Simulation summary

Formula, Symmetry, Case, Theory, Remark, Result, experiment
ordered In0.4Ga0.6As, R3m, -, r2SCAN meta-GGA, -, crystallographic density Dx 5.392 g/cm³; mean nearest-neighbor separation 2.499 Å; a-axis length 4.133 Å; length of lattice vector c 50.81 Å; mean As-site bond distance (CN = 4) 2.536 Å, -
Mo2WTaSe8, Cm, -, PBE+D3(BJ), -, shortest center-to-vertex distance in the Ta coordination polyhedron 2.565 Å; longest Ta bond length in the first coordination shell 2.568 Å, -
Bi2S2Te, I41md, -, rev-vdW-DF2, -, heat of formation -0.15 eV/atom, -
Sc2Zn3Sb4, P-43m, at 1 GPa, DFT-LDA, -, mean atomic volume 27.0 Å³ per atom, -
Pt5S3Se7, Cm, -, PBE+D3(BJ), -, heat of formation -0.39 eV/atom, -
Al2RuNi, P4/mmm, -, DFT-LDA, -, electronic density of states near the Fermi level (within about 0.2 eV) 0.338 states/eV per atom; average Fermi velocity 5.474 10⁵ m/s, -
PbInSe2, P4/mmm, -, GGA-PBEsol, -, electronic density of states near the Fermi level (within about 0.2 eV) 0.320 states/eV per atom; average Fermi velocity 6.006 10⁵ m/s, -
K2TaSbO6, P4/mmm, -, DFT-LDA, -, heat of formation -2.47 eV/atom, -
orthorhombic CaTiO3, Pnma, +0.5% uniaxial strain along [001], PET-MAD-S 1.6 (machine-learned potential), -, mean atomic volume 11.2 Å³ per atom, "unstrained CaTiO3 (Pnma): volume 11.18 Å³/atom (298 K, diffraction)"
MoWS3Te, P3m1, +3% (0001) biaxial strain, PBE0@PBE, "doubtful: the step to a band edge, which was taken from another method's bands, may not hold here", computed band gap Eg 1.14 eV, -
Ti2ZrBa3O9, P4/mmm, sheared by +1.5% between the [110] and [001] axes, MACE-MPA-0 (machine-learned potential), "doubtful: the cells may differ in a second way, such as a distortion that only some of them made, so their differences needn't come from the stated change", energy relative to the unstrained structure -11.01 meV atom⁻¹, -
TiSi2NbC4, P3m1, -1.6% (0001) biaxial strain, GGA-PBEsol, -, strain perpendicular to the (0001) plane 0.905 %, -